According to optB88-vdW, rhombohedral PdAu<sub>2</sub>Sn<sub>4</sub> (R-3m, rhombohedral) (+3% uniaxial strain along [0001], other dimensions held) has a density of states within about 0.2 eV of the Fermi energy of 0.454 states/eV per atom, an energy relative to the unstrained structure of 4.921 meV atom⁻¹ and a uniaxial stress σ (positive in tension) of 2.083 GPa.

At the PBEsol level, cubic NbCoNiAl (F-43m, cubic) (at 4.5 GPa) shows a density of states within about 0.2 eV of the Fermi energy of 1.008 states/eV per atom, a Fermi velocity averaged over the Fermi surface of 2.101 10⁵ m/s, a spin polarisation of the electronic states near the Fermi level of -19.49 % and a highest spin moment of any atom of 0.446 Bohr magnetons.

At the r²SCAN level, rhombohedral Ti<sub>2</sub>GaN (R-3m, rhombohedral) shows a density of states within about 0.2 eV of the Fermi energy of 0.411 states/eV per atom, a Fermi velocity averaged over the Fermi surface of 3.445 10⁵ m/s, a directionally averaged bare plasma frequency of 3.788 eV, an in-plane Drude plasma frequency of 3.810 eV, an ω<sub>p</sub> ∥ c of 3.743 eV and a direction-averaged ρλ of 15.31 10⁻¹⁶ Ω m².

At the r²SCAN level, Hf2AlC MAX phase (P63/mmc) (on the lattice of Hf2GaC) shows a density of states within about 0.2 eV of the Fermi energy of 0.283 states/eV per atom.

According to optB88-vdW, orthorhombic ZrNbWPd (Immm, orthorhombic) (-1% uniaxial strain along [010]) has a density of states within about 0.2 eV of the Fermi energy of 0.756 states/eV per atom.

According to PBEsol, tetragonal Sc<sub>3</sub>TiZn<sub>4</sub> (P4/mmm, tetragonal) has a density of states within about 0.2 eV of the Fermi energy of 0.963 states/eV per atom, a modulus of rigidity (Hill average) of 47.60 GPa, a VRH Young's modulus of 121.8 GPa, a stiffness matrix element C11 of 120.7 GPa, a stiffness matrix element C12 of 78.20 GPa and a stiffness matrix element C13 of 76.86 GPa.

According to HSE06, orthorhombic Ti<sub>4</sub>TaV<sub>3</sub>Mn<sub>2</sub> (Amm2, orthorhombic) (+3% uniaxial strain along [100], other dimensions held) has a density of states within about 0.2 eV of the Fermi energy of 0.658 states/eV per atom, an energy relative to the unstrained structure of 10.03 meV atom⁻¹ and a uniaxial stress σ (positive in tension) of 6.569 GPa.

At the PBEsol level, tetragonal Cu<sub>4</sub>As (I4/m, tetragonal) (-2.4% uniaxial strain along [110]) shows a density of states within about 0.2 eV of the Fermi energy of 0.292 states/eV per atom, an energy relative to the unstrained structure of 2.146 meV atom⁻¹ and a uniaxial stress σ (positive in tension) of -2.293 GPa.

At the HSE03 level, rhombohedral CdSc<sub>2</sub>O (R3m, rhombohedral) (on the lattice of MgSc2O) shows a density of states within about 0.2 eV of the Fermi energy of 0.533 states/eV per atom and a Fermi velocity averaged over the Fermi surface of 3.560 10⁵ m/s.

According to LAK, tetragonal Zr<sub>2</sub>PdNi<sub>3</sub>In<sub>2</sub> (P-4m2, tetragonal) has a density of states within about 0.2 eV of the Fermi energy of 0.714 states/eV per atom.

According to PBEsol, monoclinic WZr<sub>3</sub>Si<sub>3</sub>Ge (Pm, monoclinic) (on the lattice of WTi3Si3Ge) has a density of states within about 0.2 eV of the Fermi energy of 0.543 states/eV per atom.

According to PBEsol, cubic Ba<sub>2</sub>FeWO<sub>6</sub> (Fm-3m, cubic) has a density of states within about 0.2 eV of the Fermi energy of 0.228 states/eV per atom, a spin polarisation of the electronic states near the Fermi level of -100 % and a highest spin moment of any atom of 3.583 Bohr magnetons. In experiments on Ba2FeWO6 (I4/m), the ordered moment is 3.49 μB (for Fe, 10 K, neutron powder diffraction).

According to PBEsol, tetragonal Mn<sub>3</sub>FeAl<sub>4</sub> (P4/mmm, tetragonal) (+3% biaxial strain in the (110) plane) has a density of states within about 0.2 eV of the Fermi energy of 0.819 states/eV per atom, a highest spin moment of any atom of 2.191 Bohr magnetons, an energy relative to the unstrained structure of 18.13 meV atom⁻¹ and an avg. in-plane stress (+ = tension) of 6.964 GPa.

At the WC level, Al (Fm-3m) (-1.2% uniaxial strain along [111]) shows a density of states within about 0.2 eV of the Fermi energy of 0.377 states/eV per atom, a Fermi velocity averaged over the Fermi surface of 14.91 10⁵ m/s, a directionally averaged bare plasma frequency of 12.44 eV, an in-plane Drude plasma frequency of 12.54 eV, an ω<sub>p</sub> ∥ c of 12.23 eV and a direction-averaged ρλ of 5.003 10⁻¹⁶ Ω m². As measured, unstrained Al (Fm-3m) has a plasma energy of 12.5 eV (298 K, intraband Drude strength, optical), a plasma energy of 15.2 eV (from fit of measured dielectric function to free-electron model, optical), a plasma energy of 14.8 eV and a product of resistivity and mean free path of 7.6 10⁻¹⁶ Ω m² (single crystal, by Fuchs' model, residual resistivity against thickness).

At the WC level, D022-Mn<sub>3</sub>Ga (I4/mmm, tetragonal) shows a density of states within about 0.2 eV of the Fermi energy of 0.766 states/eV per atom, a Fermi velocity averaged over the Fermi surface of 2.894 10⁵ m/s, a spin polarisation of the electronic states near the Fermi level of -55.85 % and a highest spin moment of any atom of 2.990 Bohr magnetons. When it is measured, the ordered moment is 2 μB (powder, for Mn, neutron diffraction).

At the r²SCAN level, trigonal Hf<sub>6</sub>O (P-31m, trigonal) shows a density of states within about 0.2 eV of the Fermi energy of 0.475 states/eV per atom.

At the PBEsol level, orthorhombic SrSiSn<sub>3</sub> (Fmm2, orthorhombic) (remark: doubtful) shows a density of states within about 0.2 eV of the Fermi energy of 0.382 states/eV per atom.

At the optB86b-vdW level, orthorhombic Rh<sub>2</sub>AuZn<sub>3</sub> (Cmmm, orthorhombic) shows a density of states within about 0.2 eV of the Fermi energy of 0.210 states/eV per atom.

According to TM, orthorhombic NbZr<sub>2</sub>CN<sub>2</sub> (Imm2, orthorhombic) (on the lattice of HfZr2CN2) has a density of states within about 0.2 eV of the Fermi energy of 0.338 states/eV per atom.

According to r²SCAN, Sc2Cu3Zn (P-3m1) has a density of states within about 0.2 eV of the Fermi energy of 0.575 states/eV per atom, a directionally averaged bare plasma frequency of 4.922 eV, an in-plane Drude plasma frequency of 4.593 eV, an ω<sub>p</sub> ∥ c of 5.522 eV, a direction-averaged ρλ of 9.913 10⁻¹⁶ Ω m² and a bulk resistivity × MFP, basal plane of 10.88 10⁻¹⁶ Ω m².

According to PBEsol, hexagonal Mo<sub>2</sub>BP (P6<sub>3</sub>/mmc, hexagonal) (on the lattice of Ta2BP) has a density of states within about 0.2 eV of the Fermi energy of 0.684 states/eV per atom.

According to HSE06, tetragonal ZrNb<sub>3</sub>C<sub>2</sub>N<sub>2</sub> (P4/mmm, tetragonal) (on the lattice of TiNb3C2N2) has a density of states within about 0.2 eV of the Fermi energy of 0.328 states/eV per atom.

At the HSE06 level, hexagonal Ti<sub>3</sub>Ru<sub>3</sub>BP<sub>2</sub> (P-62m, hexagonal) shows a density of states within about 0.2 eV of the Fermi energy of 0.404 states/eV per atom.

According to r²SCAN, Ba3CoN2O (P4/mmm) has a density of states within about 0.2 eV of the Fermi energy of 0.146 states/eV per atom, a spin polarisation of the electronic states near the Fermi level of 59.95 % and a highest spin moment of any atom of 2.127 Bohr magnetons.